DFT results

According to DFT (PBEsol), cubic perovskite KNiF3 has a formation enthalpy of -2.17 eV/atom.
At the r2SCAN meta-GGA level, InAlSb2 [Cm] (on the lattice of GaAlSb2) shows a D(E) averaged from about 0.2 eV below to about 0.2 eV above EF of 0.356 states/eV per atom and a ⟨vF⟩ of 9.961 10⁵ m/s.
At the BEEF-vdW level, tetragonal Mg2AgAlTe4 [I-42m, No. 121] (-1% biaxial strain in the (100) plane) shows a volume of 33.3 Å3/atom.
According to optB88-vdW, monoclinic benzene (C6H6) (-1.5% biaxial strain in the (001) plane) has a calculated smallest valence-to-conduction band gap at the same k-point of 4.444 eV.
At the MACE-MPA-0 (machine-learned potential) level, orthorhombic MnGe4 [Fmmm, No. 69] shows a Hill-averaged shear modulus GH of 34.31 GPa, a Hill-averaged Young's modulus of 88.90 GPa, a highest Γ-point phonon frequency of the simulation cell of 212.9 cm⁻¹, a νH of 0.295, a polycrystalline longitudinal sound velocity of 4.236 km/s and a transverse wave speed cT in a polycrystalline solid of 2.283 km/s.
At the HSE06 hybrid DFT level, rhombohedral LiAuCl2 [R-3m, No. 166] shows a calculated energy band gap of 4.24 eV.
According to HSE06 hybrid DFT, monoclinic Cd3Be2STe4 [Cm, No. 8] has a calculated energy band gap of 2.00 eV.
According to DFT (PBEsol), rhombohedral Sr2BaAsPO8 [R3m, No. 160] has a volume of 13.8 Å3/atom.
According to HSE06 hybrid DFT, hexagonal KCuH3 [P63/mmc, No. 194] (remark: doubtful: the run may have ended in a false, metastable or unconverged electronic or spin state) has a D(E) averaged from about 0.2 eV below to about 0.2 eV above EF of 0.150 states/eV per atom, a Hill-averaged shear modulus GH of 17.24 GPa, a Hill-averaged Young's modulus of 42.83 GPa, a C11 of 42.99 GPa, a C12 of 13.89 GPa and a C13 of 2.53 GPa.
According to r2SCAN meta-GGA, V3RhPt4 [Amm2] (at 4 GPa) has a first-shell Pt bond distance (max.) of 2.794 Å and a ΔV/V0 of -1.443 %.
According to vdW-DF3-opt2, W3Se2Te4 [P-6m2] has a calculated smallest valence-to-conduction band gap at the same k-point of 0.421 eV.
At the r2SCAN meta-GGA level, rhombohedral Na2CrO4 [R-3, No. 148] (+0.5% biaxial strain in the (0001) plane) shows a volume of 15.0 Å3/atom. In experiments on unstrained Na2CrO4 (Cmcm), the volume is 13.84 Å³/atom (diffraction).